Computed values

| crystal | symmetry | case | theory | remark | result | measured |
|---|---|---|---|---|---|---|
| Al3As5GaIn | Cm, no. 8 | neutral Cu interstitial defect, supercell of 30 atoms | GGA-PBEsol | - | theoretical maximum gap around the Fermi energy 0.922 eV; theoretical energy separation between the highest filled and lowest empty states 0.000 eV | - |
| Ni2SbZr2(100) surface | P4/mbm, no. 127 | film 10.2 angstroms in thickness | GGA-PBEsol | - | density of states within about 0.2 eV of the Fermi energy 0.670 states/eV per atom | - |
| FeInPd6 | P4/mmm, no. 123 | Cd dopant on an In site, 1 of 4 replaced | GGA-PBEsol | - | density of states within about 0.4 eV of the Fermi energy 0.807 states/eV per atom; spin polarization ratio near the Fermi energy -14.30 %; net spin magnetisation per cell 16.78 Bohr magnetons; maximum spin magnetic moment on a single atom 3.283 Bohr magnetons | - |
| Se4Ti3 | C2/m, no. 12 | - | OFR2 | - | theoretical band-gap energy 0.00 eV | band gap 0 eV (metallic, no gap) |
| YAuCuIn | F-43m | (110) surface, 9.5 Å film | PET-MAD-S 1.6 (machine-learned potential) | - | surface energy per unit area 1.12 J/m2 | - |
| CoFe2Ni3(10-10) surface | P-3m1, no. 164 | film 4.3 angstroms in thickness | HSE | doubtful: it includes the strain energy of another functional's geometry | surface energy per unit area 1.78 J/m2 | - |
| LaMg4Sr | F-43m, no. 216 | neutral Mg self-interstitial, supercell of 24 atoms | r²SCAN | - | maximum host-atom displacement 0.771 angstrom | - |
| BaAuAl2Ge | I4mm | neutral Ge vacancy, 25-atom cell, from the pure elements | r²SCAN | - | E_f 2.06 eV | - |
| Y2FeAl4Ga2 | I4/mmm | - | r²SCAN | doubtful | volume 18.3 Å^3/atom | - |
| monoclinic tungstic oxide | P21/c, no. 14 | Sn dopant on a W site (site 1 of 2), 1 of 8 replaced | HISS | doubtful | theoretical maximum gap around the Fermi energy 2.023 eV; net spin magnetisation per cell 2 Bohr magnetons; maximum spin magnetic moment on a single atom 0.660 Bohr magnetons | undoped WO3 (monoclinic, P21/c): band gap 2.8 eV |
| Ge5Sn | P21/m, no. 11 | - | r²SCAN | - | density of states within about 0.4 eV of the Fermi energy 0.046 states/eV per atom | - |
| zinc-blende cadmium(II) selenide | F-43m, no. 216 | Pt dopant on a Cd site, 1 of 16 replaced | r²SCAN | doubtful | substitution energy 3.12 eV | - |
| AgS2Y | P-421m, no. 113 | - | GGA-PBEsol | - | elastic stiffness constant C33 95.70 GPa; elastic stiffness constant C44 32.79 GPa; Poisson's ratio (Voigt–Reuss–Hill average) 0.298; longitudinal wave velocity of the polycrystalline aggregate 4.726 km/s; v_t (polycrystal) 2.535 km/s; Debye characteristic temperature from elastic data 305.8 K | - |
| CuGe4Zr2 | Cmcm, no. 63 | Si dopant on a Ge site (site 3 of 4), dopant: Si, 12.5% | r2SCAN+rVV10 | - | density of states within about 0.4 eV of the Fermi energy 0.275 states/eV per atom | - |
| La4N4PdPt | Cmmm, no. 65 | - | SevenNet-l3i5 (machine-learned potential) | - | Voigt–Reuss–Hill shear modulus 41.51 GPa; VRH Young's modulus 111.0 GPa; ω_max(Γ) of the simulation cell 535.6 cm⁻¹; alloy formation enthalpy from the I4/mmm parent compounds La2PtN2 and La2PdN2 -1.744 meV/atom; Poisson's ratio (Voigt–Reuss–Hill average) 0.337; longitudinal wave velocity of the polycrystalline aggregate 4.514 km/s | - |
| 15R-zinc(II) sulfide | - | Bi dopant on a Zn site (site 4 of 5), 1 of 15 replaced | PET-OMAD-S (machine-learned potential) | - | substitution energy 2.73 eV | - |
| MgS8Sr3Y3 | R-3m, no. 166 | N dopant on a S site (6-fold site), 1 of 16 replaced | HSE | - | density of states within about 0.4 eV of the Fermi energy 0.134 states/eV per atom | - |
| Ti5Cu3 | P4/mmm | neutral Ti-on-Cu antisite (site 2 of 2), 32-atom cell, Cu-rich | HSE | doubtful: it includes the strain energy of another functional's geometry | E_f 0.87 eV | - |
| BaO6Sc2Sr2 | I4/mmm, no. 139 | Ca dopant on a Sr site, 1 of 6 replaced | r²SCAN | - | cell parameter a 4.094 angstrom; lattice parameter c 20.59 angstrom; average distance from the dopant site to its nearest neighbor 2.236 angstrom; volumetric strain based on volume per atom -0.567 % | - |
| CuNiRhZn(110) surface | F-43m, no. 216 | film 8.2 angstroms in thickness | vdW-DF-cx | doubtful: the smearing may have much effect on the result | spin polarization ratio near the Fermi energy -16.59 %; maximum spin magnetic moment on a single atom 0.194 Bohr magnetons | - |
| OSeZn2(110) surface | I-42d, no. 122 | film 7.2 angstroms in thickness | HSE | - | mean nearest-neighbour distance 2.046 angstrom; slab thickness between the outermost nuclei 6.115 angstrom; separation of the closest pair of atoms 1.872 angstrom | - |
| AuCl4K5(010) surface | C2/m, no. 12 | film 8.9 angstroms in thickness | HSE | - | electron affinity χ 1.29 eV | - |
| Au2BaGa2 | P4/nmm, no. 129 | neutral missing Ga atom (5-fold site), 40-atom supercell, referenced to the pure elements | GGA-PBEsol | - | E_f 1.06 eV | - |
| Ta4W3 | R-3m, no. 166 | Hf dopant on a Ta site (next to 4 Ta and 4 W), 1 of 16 replaced | r²SCAN | - | density of states within about 0.4 eV of the Fermi energy 0.829 states/eV per atom | - |